compound, symmetry, system, experiment, theory, result
CaNiAsH2, P-6m2, -, -, DFT-PBEsol, phonon-limited resistivity at 300 K along the best direction 18.49 μΩ cm; ratio of the highest to the lowest resistivity by direction 1.05; phonon-limited resistivity at 77 K by Ziman's formula 2.68 μΩ cm; rise of the phonon-limited resistivity with temperature at 300 K 0.42 % per K; Drude lifetime of the electrons at 300 K 13.4 fs; plasma energy in PBEsol 4.41 eV
NaSnSb, P6_3mc, temperature: 300, -, "PET-MAD, anharmonic (SCPH) (on a structure that the potential relaxed and DFT didn't)", lowest static frequency in the superlattice at 300 K by SCPH in a learned potential 6 cm⁻¹; static frequency of the softest mode that doubles the cell at 300 K by SCPH in a learned potential 6 cm⁻¹; anharmonicity σ at 300 K by SCPH in a learned potential 0.28; vibrational free energy at 300 K by SCPH in a learned potential -66.3 meV per atom
Sb2Se3, P-3m1, -, Sb2Se3 (Pnma): volume 26.92 Å³/atom (diffraction), HSE06+D3, volume 26 Å³/atom
Mg2VN3, C2/m, -, -, DFT (r2SCAN), calculated least direct gap 0.80 eV
RbOH·H2O, Cmc2_1, -, -, rev-vdW-DF2, density 2.88 g/cm³; energy above competing phases -47 meV/atom
Sr2ScAsO6, R-3, -, -, DFT-PBEsol, "electronic permittivity 4.42; lowest optical vibration at Γ 23 cm⁻¹; highest vibration at Γ, with the longitudinal shift 791 cm⁻¹; mean frequency of the polar vibrations 189 cm⁻¹"
Ba2SrTeO6, R-3, -, -, hybrid DFT (HSE06), volume 16 Å³/atom
GaF3, Pm-3m, -, -, DFT (r2SCAN), static dielectric constant 6